r2SCAN+rVV10 predicts that the (100) surface of Tl3HoS3 in P21/m has a surface formation energy of 0.24 J m⁻².
r2SCAN meta-GGA gives ScRhTe in #216 a D$_{calc}$ of 7.40 g cm⁻³, a ΔE vs. competing phases of -83 meV/atom and a cohesive energy (E$_{coh}$) of 5.11 eV per atom.
r2SCAN meta-GGA gives Mn2GaSn in I4mm a D$_{calc}$ of 6.92 g cm⁻³, a ΔE vs. competing phases of 76 meV/atom, a cohesive energy (E$_{coh}$) of 3.21 eV per atom and a density of states at the Fermi level of 0.29 per eV per atom.
r2SCAN meta-GGA gives trinickel boride (Ni$_3$B) in #62 an enthalpy of formation of -0.24 eV per atom. Measurements on it find a formation enthalpy of -88.9 kJ/mol (orthorhombic, 298 K).
r2SCAN meta-GGA gives B2 ScRu in Pm-3m a D$_{calc}$ of 7.45 g cm⁻³, a ΔE vs. competing phases of -34 meV/atom, a cohesive energy (E$_{coh}$) of 5.72 eV per atom and a density of states at the Fermi level of 0.76 per eV per atom. Experimentally, ScRu (Pm-3m) has a density of 7.4 g/cm³ (B2).
r2SCAN, harmonic predicts that alpha-Al2O3 in R-3c has a softest optical mode frequency at the Γ point (r2SCAN, negative for an unstable mode) of 306 cm-1, a largest vibrational wavenumber at the Brillouin-zone centre (r2SCAN, LO shift omitted) of 758 cm-1, an ω$_{min}$ at cell-doubling q-points (r2SCAN, negative if imaginary) of 222 cm-1, a max. imag. phonon freq. (r2SCAN, listed as negative, 0 if none) of 0 cm-1, an upper limit of the r2SCAN phonon spectrum of 906 cm-1 and an average phonon frequency ⟨ω⟩ calculated with r2SCAN of 502 cm-1. Measurements on Al2O3 (R-3c) find a highest zone-centre phonon of 751 cm⁻¹ (corundum, ceramic, Raman backscattering).
r2SCAN meta-GGA gives Mn3C in Pnma a D$_{calc}$ of 6.84 g cm⁻³, a ΔE vs. competing phases of 98 meV/atom, a cohesive energy (E$_{coh}$) of 4.30 eV per atom and a density of states at the Fermi level of 0.54 per eV per atom. In the lab, it shows a density of 7.53 g/cm³ (X-ray).
r2SCAN meta-GGA gives MnOs$_3$ in #194 a compression modulus of 276 GPa.